Computed values

crystal & symmetry & system & functional & remark & result & experiment \\
\hline
Mg4ZnSeTe4 & Cm & +1.5% biaxial strain in the (001) plane & TASK & - & theoretical band gap 3.69 eV & - \\
orthorhombic BPZr$_{2}$ & Cmcm & - & DFT (PBEsol) & - & compression modulus 130 GPa & - \\
Mo$_{2}$S$_{6}$W & - & nanosheet, under an in-plane biaxial strain of +3% & G0W0+BSE & - & binding energy of the lowest zero-momentum exciton 0.457 eV & - \\
Ag4SiGeS6 & P1 & - & WC & - & theoretical min. direct gap 0.789 eV & - \\
orthorhombic As$_{4}$BGa$_{4}$P & Imm2 & (100) in-plane biaxial strain of +2%, no out-of-plane cell relaxation & DFT (r2SCAN) & - & theoretical band gap 0.50 eV & - \\
orthorhombic Pb$_{2}$SSe$_{2}$Zn & Cmc2$_{1}$ & - & PET-MAD-S 1.6 (machine-learned potential) & - & formation energy per atom -0.71 eV atom⁻¹ & - \\
tetragonal O$_{2}$Pb & I4$_{1}$/amd & +2% biaxial strain parallel to (100) & HSEsol & - & V/N 15.7 Å^3/atom & unstrained O2Pb (P42/mnm): volume = 13.88 Å³/atom (diffraction) \\
MnGe3SSe3 & Cm & - & BLYP & not the ground state; doubtful: the gap is so narrow that the bands may be inverted & directional harmonic mean hole mass ⟨1/m$_{h}$*⟩⁻¹ 0.130 m_e & - \\
rhombohedral Cl$_{6}$CoNi & R3m & - & BEEF-vdW & doubtful: it includes the strain energy of another functional's geometry & formation energy per atom -0.61 eV atom⁻¹ & - \\
hexagonal MoS$_{2}$ & P6$_{3}$mc & - & LDA (VWN) & - & DOS within ~0.2 eV of E$_{F}$ 0.406 states/eV per atom & - \\
ZrSn2Se3S3 & R3 & - & RPA@r²SCAN & - & formation energy per atom -0.83 eV atom⁻¹ & - \\
tetragonal Co$_{2}$SnTi & P4/mmm & -0.5% biaxial strain parallel to (001) & DFT-LDA & - & DOS within ~0.2 eV of E$_{F}$ 0.972 states/eV per atom; Fermi-surface average of v$_{F}$ 1.864 10⁵ m/s; spin polarization near the Fermi level -22.97 %; maximum site-projected spin moment 0.618 μB & unstrained Co2SnTi (Fm-3m): ordered moment = 1.03 μB (for Co, Moment per Co) \\
hexagonal F$_{3}$La & P6$_{3}$/mmc & +2% [0001] uniaxial strain & DFT (PBEsol) & - & median optical transition energy 11.22 eV; E$_{strained}$ − E$_{unstrained}$ 3.160 meV/atom; uniaxial stress (tension positive) 4.141 GPa & - \\
tetragonal Co$_{3}$Cr$_{2}$ & I4/mmm & - & DFT (r2SCAN) & - & DOS within ~0.2 eV of E$_{F}$ 0.928 states/eV per atom & - \\
SbS & P-3m1 & +0.5% biaxial strain in the (0001) plane & r²SCAN+D4 & - & E$_{strained}$ − E$_{unstrained}$ 0.358 meV/atom; ⟨σ$_{∥}$⟩ (tension positive) 0.439 GPa & - \\
Ga7P2Bi2Sb3 & R3m & - & PET-OMat-S (machine-learned potential) & - & V/N 28.3 Å^3/atom & - \\
monoclinic Cr$_{2}$Ge$_{4}$SeTe$_{5}$ & C2/m & - & SevenNet-0 (machine-learned potential) & without LO-TO splitting & highest Γ-point phonon frequency 172 cm-1 & - \\
rhombohedral O$_{6}$Sc$_{2}$SnZn & R3 & - & rigid-ion Morse (force field) & - & elastic stiffness coefficient c$_{44}$ 83.52 GPa; ν$_{H}$ 0.289; polycrystalline longitudinal sound velocity 7.344 km/s; transverse acoustic velocity v$_{T}$ in polycrystalline form 4.001 km/s; Debye temperature derived from elastic moduli 588.7 K & - \\
CSe2 & P63/mmc & - & HSE12s & - & theoretical band gap 0.00 eV & - \\
orthorhombic Cu$_{2}$Fe$_{3}$Ir$_{3}$ & Cmmm & -1.2% biaxial strain parallel to (001) & PET-OMat-S (machine-learned potential) & - & V/N 12.8 Å^3/atom & - \\
monoclinic Ag$_{4}$ScSr$_{2}$YZn$_{4}$ & C2/m & - & PET-OMat-S (machine-learned potential) & - & formation energy per atom -0.31 eV atom⁻¹ & - \\
orthorhombic perovskite MoO$_{3}$Sr & Imma & uniaxial [001] strain of +1.5%, laterally clamped & PBEsol+DMFT & - & max. long-lived d moment (PM state) 0.484 μB; largest instantaneous d-electron local moment 1.762 μB; ratio of the quasiparticle effective mass to the band mass 1.498 & - \\
orthorhombic ordered Sn$_{0.25}$Si$_{0.25}$Ge$_{0.5}$ & Pmm2 & - & hybrid DFT (HSE06) & - & theoretical min. direct gap 0.452 eV & - \\
tetragonal HfNa$_{2}$O$_{6}$Ta & P4/mmm & - & DFT (r2SCAN) & - & V/N 13.0 Å^3/atom & - \\
Ni3PdInBi & P-6m2 & - & OFR2 & - & DOS within ~0.2 eV of E$_{F}$ 0.773 states/eV per atom & - \\
FeB-type BTi & - & - & rVV10 & - & V/N 10.7 Å^3/atom & volume = 10.67 Å³/atom (diffraction) \\
orthorhombic CaCuRuSi$_{2}$ & F222 & chemically ordered, I$\bar{4}$m2 & HISS & - & theoretical band gap 0.00 eV & - \\
trigonal Cu$_{7}$Pt$_{2}$ & P$\bar{3}$1m & - & BLYP & - & DOS within ~0.2 eV of E$_{F}$ 0.400 states/eV per atom & - \\
Cu8Ru & I4/mmm & - & GFN1-xTB (tight binding) & - & V/N 14.0 Å^3/atom & - \\
PtAl4Si & P4/mmm & - & PET-OMat-S (machine-learned potential) & without LO-TO splitting & highest Γ-point phonon frequency 314 cm-1 & - \\
monoclinic CoMnNi$_{2}$Pt$_{2}$ & P2 & - & DFT (PBEsol) & - & DOS within ~0.4 eV of E$_{F}$ 1.435 states/eV per atom; maximum site-projected spin moment 3.117 μB & - \\
hexagonal Ag$_{2}$Nb$_{3}$ & P6$_{3}$/mmc & - & DFT (r2SCAN) & - & formation energy per atom 0.80 eV atom⁻¹ & - \\